tetragonal Rb4SSe in P4/mmm, No. 123, +1% biaxial strain in the (001) plane | GAM | computed band gap: 1.53 eV
rhombohedral V3Mo2 in R-3m, No. 166, -1.5% uniaxial strain along [0001] | DFT (PBEsol) | computed band gap: 0.00 eV
CuAl5 in Pmmm | DFT-LDA | volume: 14.8 Å³ per atom
tetragonal BaMnPF in P4/nmm, No. 129 | DFT (PBEsol) | net moment: 0.35 μB per atom
CaMgAsN3 in P21 | r2SCAN meta-GGA | energy of formation: -0.72 eV per atom
rhombohedral LaZnSbN in R3m, No. 160 | HSEsol+SOC | computed band gap: 0.00 eV
rocksalt tin(II) telluride in Fm-3m, No. 225, +2% uniaxial strain along [110] | PET-MAD-S 1.6 (machine-learned potential) | volume: 32.8 Å³ per atom [experimental value: unstrained SnTe (Fm-3m): volume = 31.55 Å³/atom (diffraction)]
orthorhombic W2VB4 in Immm, No. 71 | HSE06 hybrid DFT | elastic Debye temperature: 694.8 K
NbMoB2 in Amm2 | PET-OMAD-S (machine-learned potential) | shear modulus (Hill average): 162.9 GPa | Young's modulus (Hill average): 402.0 GPa | Poisson's ratio (Hill average): 0.234 | longitudinal speed of sound in a polycrystal: 7.566 km/s | transverse speed of sound in a polycrystal: 4.458 km/s | elastic Debye temperature: 668.3 K
tetragonal Li2AlGaSe4 in I-4, No. 82 | HSE06 hybrid DFT | computed band gap: 3.58 eV
monoclinic Na2HOCl in P21/m, No. 11 | r2SCAN meta-GGA (remark: doubtful: two programs disagree under PBEsol) | lattice constant a: 5.833 Å | β of the conventional cell: 102.1 °
trigonal W3Mo3Al2C4 in P3m1, No. 156 | DFT (PBEsol) | density: 10.65 g/cm³ | mean distance to the nearest neighbour: 2.219 Å | lattice constant a: 3.022 Å | lattice constant c: 18.57 Å | mean distance from the W site to its 3 nearest neighbours: 2.089 Å